Simulation summary

Calculations on rutile titanium dioxide (P4<sub>2</sub>/mnm, no. 136) with PBE yield a V/N of 11 Å3/atom. In the lab, it shows a volume of 10.40 Å³/atom (diffraction).